Simulation summary

Calculations on Cs4ClF3 (Pm-3m) with PET-OMAD-S (machine-learned potential) yield a bulk modulus B of 22 GPa.

With Stillinger-Weber (force field), we obtain for Zn2HgSeTe2 (I-4m2) a bulk modulus B of 56 GPa.

Calculations on NiAgRh2 (I4/mmm) with PET-OMat-S (machine-learned potential) yield a bulk modulus B of 173 GPa.

With PET-OMAD-S (machine-learned potential), we obtain for TaNi2 (I4/mmm) a bulk modulus B of 214 GPa.

Calculations on BaSr2Al3Si3H3 (R3) with PBEsol yield a bulk modulus B of 54 GPa.

Calculations on zinc blende boron monophosphide (F-43m) (at 10 GPa) with PET-OMAD-S (machine-learned potential) yield a bulk modulus B of 198 GPa. As measured, BP (F-43m) at ambient pressure has a bulk modulus of 172 GPa.

With PET-OMAD-S (machine-learned potential), we obtain for pyrite-type ruthenium diselenide (at 3 GPa) a bulk modulus B of 161 GPa.

With LDA, we obtain for CsCl-type CsI (Pm-3m) a bulk modulus B of 17 GPa. In experiments on CsI (Pm-3m), the bulk modulus is 11.9 GPa (B2 (CsCl-type)).

Calculations on zircon lutetium vanadate with PBEsol yield a bulk modulus B of 147 GPa. Measurements on it find a bulk modulus of 147 GPa (powder, high-pressure X-ray diffraction in methanol-ethanol).

Calculations on La2PSe (P4/mmm) with PET-OMAD-S (machine-learned potential) yield a bulk modulus B of 68 GPa.

With PET-OMAD-S (machine-learned potential), we obtain for B20 osmium monosilicide a bulk modulus B of 199 GPa.

With PBEsol, we obtain for SrPb3 (Pm-3m) a bulk modulus B of 40 GPa.

Calculations on delafossite AgInO2 (R-3m) with PBEsol yield a bulk modulus B of 125 GPa.

With PET-OMAD-S (machine-learned potential), we obtain for rock salt sodium fluoride (Fm-3m) (at 6 GPa) a bulk modulus B of 73 GPa. As measured, NaF (NaCl structure, Fm-3m) at ambient pressure has a bulk modulus of 46.5 GPa (298 K, adiabatic).

Calculations on KLaTe2 (R-3m) with PET-OMAD-S (machine-learned potential) yield a bulk modulus B of 25 GPa.

Calculations on InB3P4 (P-43m) with PET-OMAD-S (machine-learned potential) yield a bulk modulus B of 125 GPa.